First-principles data

When GaAl2InAs3Sb (#1) is calculated with HSE, the calculated energy band gap is 1.18 eV.
We ran DFT-LDA on SnGe2N4 (#74) (+0.75% biaxial strain parallel to (001)) and found that its calculated energy band gap is 0.46 eV.
We ran GGA-PBE on ZnMg3O4 (#25) (+1.5% biaxial strain parallel to (010)) and found that its calculated energy band gap is 1.82 eV.
We ran HSE on Mn3MgLi2O8 (#166) and found that its calculated energy band gap is 3.42 eV.
Experimentally, unstrained Bi2S3 (Pnma) has a band gap of 1.3 eV (direct). When bismuth trisulfide (#62) (uniaxially strained by -1% along [010]) is calculated with PBE+D3(BJ), the calculated energy band gap is 1.20 eV.
We ran GW (G0W0 from PBEsol) on zinc-blende zirconium(IV) carbide and found that its calculated energy band gap is 0.51 eV.
When AgCrSeTe (R3m) (+3% biaxial strain in the (0001) plane) is calculated with MS2, the calculated energy band gap is 0.65 eV.
We ran BLYP on Hg3Pb5S4Se4 (#160) and found that its calculated energy band gap is 0.00 eV.
We ran B3LYP on Cu2CN2 (#139) (-1.5% biaxial strain parallel to (100)) and found that its calculated energy band gap is 2.05 eV.
When BiI3-type iron trichloride is calculated with HSEsol, the calculated energy band gap is 2.96 eV.
Experimentally, unstrained Sb (amorphous) has a band gap of 0.1 eV. When rhombohedral Sb (R-3m) (-2% biaxial strain in the (0001) plane) is calculated with GGA-PBE, the calculated energy band gap is 0.00 eV.
When a sheet of Mn2SeTe is calculated with HSE, the calculated energy band gap is 0.00 eV.
We ran HSE on ScYN2 (#123) and found that its calculated energy band gap is 1.01 eV.
When a sheet of SnGeBi4Te8 is calculated with GGA-PBEsol, the calculated energy band gap is 0.20 eV.
When GeSiN2O (#8) is calculated with HSE06@PBE, the calculated energy band gap is 5.15 eV.
As measured, ZrS2 (1T, P-3m1) has a band gap of 1.7 eV. We ran revTPSS on zirconium disulphide (#225) and found that its calculated energy band gap is 0.00 eV.
We ran WC on Zr2Pb3O7 (#139) and found that its calculated energy band gap is 2.01 eV.
When ScAlN2 (P-3m1) is calculated with GGA-PBE, the calculated energy band gap is 0.32 eV.
We ran GGA-PBE on Ir3O8 (#65) and found that its calculated energy band gap is 0.00 eV.
We ran BLYP on In2Al2PAs3 (R3m) and found that its calculated energy band gap is 0.00 eV.
Experimentally, unstrained Sn (Fd-3m) has a band gap of 0 eV (at an unstated temperature). When α-elemental tin (#227) (under biaxial strain of +1% in the (001) plane, other dimensions fixed) is calculated with DFT-LDA, the calculated energy band gap is 0.00 eV.
When AgAuHgSiSe4 (I-4) is calculated with DFT-LDA, the calculated energy band gap is 0.00 eV.
We ran HSE06@PBE on Na4Cl3Br (#139) (+1.5% biaxial strain parallel to (100)) and found that its calculated energy band gap is 5.82 eV.
When Li2TaNbO6 (C2) (-1% uniaxial strain along [001]) is calculated with HSE06@PBE, the calculated energy band gap is 5.67 eV.
We ran PBE0 on SnGeTe2 (#166) (+2.4% biaxial strain parallel to (0001)) and found that its calculated energy band gap is 0.00 eV.
When ZnLiPSe4 (#82) is calculated with HSE, the calculated energy band gap is 2.58 eV.
When Ga6PAs5 (#8) (-1.5% biaxial strain parallel to (001)) is calculated with r2SCAN+D3(BJ), the calculated energy band gap is 1.01 eV.
When VPtNi (Imm2) (+1% uniaxial strain along [100]) is calculated with GGA-PBE, the calculated energy band gap is 0.00 eV.
When PbZrBa2O6 (#225) (under biaxial strain of -3% in the (001) plane, other dimensions fixed) is calculated with HSE06@PBE, the calculated energy band gap is 4.32 eV.
Experiment gives PbF2 (phase not stated) at ambient pressure a band gap of 5.8 eV (300 K). When lead difluoride (#136) (at 2.5 GPa) is calculated with GGA-PBE, the calculated energy band gap is 3.60 eV.
We ran HSE06@PBE on Rb2ZrWCl6 (P-3m1) and found that its calculated energy band gap is 0.86 eV.
We ran LAK on GeSi2N4 (#122) and found that its calculated energy band gap is 3.93 eV.